First-principles data

Within hybrid DFT (HSE06), cubic TaIrBa2O6 (space group Fm-3m) is found to have a computed band gap of 3.26 eV.
delafossite CuScO2 (space group R-3m) was studied in hybrid DFT (HSE06), where its computed band gap equals 3.60 eV. As measured, it has an optical gap of 3.88 eV (3-layer polytype, powder, UV-vis absorption spectra).
tetragonal CoYC (space group P42/mmc) was studied in r²SCAN+rVV10, where its computed band gap equals 0.00 eV. When it is measured, the band gap is 0 eV (a metal, no gap).
Within r²SCAN+rVV10, Ge is found to have a computed band gap of 0.45 eV.
tetragonal GaAcRaO4 (space group I4mm) was studied in GW (G0W0@r²SCAN), where its computed band gap equals 4.83 eV.
tetragonal AgLuTe2 (space group P-421m) was studied in hybrid DFT (HSE06), where its computed band gap equals 1.41 eV.
monoclinic CdP2O6 (space group C2/c) was studied in DFT (r2SCAN), where its computed band gap equals 4.93 eV.
Within DFT (r2SCAN), orthorhombic InCu2LuO4 (space group Pnnm) is found to have a computed band gap of 1.49 eV.